Simulation summary

We ran PBEsol on Ga4Fe4N [I4/mmm] and found that its volume is 11.8 A^3/atom.
When Sb2STe2 [P2/m] is calculated with SevenNet-0+D3(BJ) (machine-learned potential), the bulk modulus B is 44 GPa.
Experiment gives CdS (P63mc) a band gap of 2.42 eV. When rock-salt cadmium sulfide [Fm-3m] is calculated with r2SCANh, the calculated Eg (direct) is 2.910 eV.
When MgNi2TaO6 [R3] is calculated with PBEsol, the E_f is -1.88 eV per atom.
When V2Pt3S4Se6 [P3m1] ((0001) plane strained biaxially by +1.5%, remaining dimensions unchanged) is calculated with rev-vdW-DF2, the calculated E_gap is 0.00 eV.
We ran TASK on CrCo7 [P4/mmm] (-1.5% biaxial strain in the (001) plane) and found that its magnetic moment is 1.86 Bohr magnetons per atom.
We ran PET-OMat-S (machine-learned potential) on Re4Fe2PtPd3 [P4mm] (remark: without LO-TO splitting) and found that its maximum zone-center phonon frequency (no LO-TO splitting) is 251 cm⁻¹.
We ran r²SCAN on Ta5Mn4Ni [P4/mmm] (16 GPa) and found that its volume is 13.4 A^3/atom.